With DFT-r2SCAN, we obtain for AlN (space group F-43m) (-1.6% biaxial strain in the (110) plane) a calculated band gap of 3.8 eV. In the lab, unstrained AlN (zinc blende, F-43m) shows a band gap of 5.34 eV (indirect).
Calculations on rock-salt TiN (+1.5% shear strain between [001] and [110]) with PET-MAD-S 1.6 (machine-learned potential) yield an E_strain of 0.781 meV per atom and a τ of 1.760 GPa.
With DFT-PBEsol, we obtain for TiTaCo6 (space group P4/mmm) (+1.5% uniaxial strain along [100]) an average volume per atom of 11 Å3/atom.
Calculations on GaB4N3P2 (space group R3m) with PET-OMAD-S (machine-learned potential) yield an average volume per atom of 9 Å3/atom.
Calculations on a two-dimensional crystal of NbSn2SSe5 (+2% biaxial strain in its plane) with DFT-PBE (remark: doubtful) yield a WF of 5.4 eV.
Calculations on SrMn2Al2O7 (space group C2/c) with PBE+U yield a magnetization M of 0.7 Bohr magnetons per atom.
With DFT-PBEsol, we obtain for a two-dimensional crystal of CdCl2 (+2% biaxial strain in its plane) an ionization potential (IP) of 8.0 eV.
With RPBE, we obtain for ordered Ge0.25Si0.75C (space group Pmm2) (remark: doubtful: it includes the strain energy of another functional's geometry) a ΔHf of -0.1 eV/atom.
Calculations on CdZnHg2Te4 (space group P-42m) (+3% uniaxial strain along [001]) with DFT-PBEsol yield an E_strain of 2.452 meV per atom and a uniaxial normal stress (compression negative) of 0.867 GPa.
Calculations on B2 AlRh (space group Pm-3m) (on the lattice of FeRh) with DFT-PBEsol yield a K0 of 216 GPa.
With DFT-PBE, we obtain for InGa2NAs2 (space group P3m1) an average volume per atom of 21 Å3/atom.
With PBE+D3(BJ), we obtain for MgSiN2 (space group P3m1) a c33 of 328.0 GPa, a c44 of 59.56 GPa, a Poisson's ratio (Hill) of 0.270, a polycrystalline longitudinal elastic wave velocity vl of 9.361 km/s, a transverse sound velocity vt of the polycrystalline aggregate of 5.256 km/s and a Debye characteristic temperature from elastic data of 784.1 K. As measured, MgSiN2 (Pna21) has a Poisson's ratio of 0.246 (powder), a longitudinal speed of sound of 10.33 km/s (polycrystal), a transverse speed of sound of 5.99 km/s (polycrystal) and a Debye temperature of 900 K (polycrystal, from elastic constants).
With PBE+D3(BJ), we obtain for NbReS4 (space group P-6m2) an average volume per atom of 18 Å3/atom.
Calculations on BaPd5 (space group P6/mmm) (+2.25% shear strain between [11-20] and [1-100]) with optB88-vdW yield a calculated band gap of 0.0 eV.
Calculations on CuGaAsCl (space group I212121) (-0.8% biaxial strain in the (100) plane) with DFT-PBE (remark: doubtful: the gap is so narrow that the bands may be inverted) yield an electron effective mass of 0.08 m_0.
With DFT-PBE, we obtain for Pb2LaPS6 (space group C2/m) a ΔHf of -0.6 eV/atom.